According to PET-OMat-S (machine-learned potential), monoclinic platinum palladium nickel germanide PtPdNi2Ge4 (No. 6) has a volume per atom of 15.3 Å³/atom. Experimentally, unstrained NiO (Fm-3m) has a volume of 9.11 Å³/atom (diffraction). According to rigid-ion Morse (force field), cubic nickel oxide NiO (No. 225) (-1% (001) biaxial strain) (remark: not the ground state) has a volume per atom of 9.1 Å³/atom.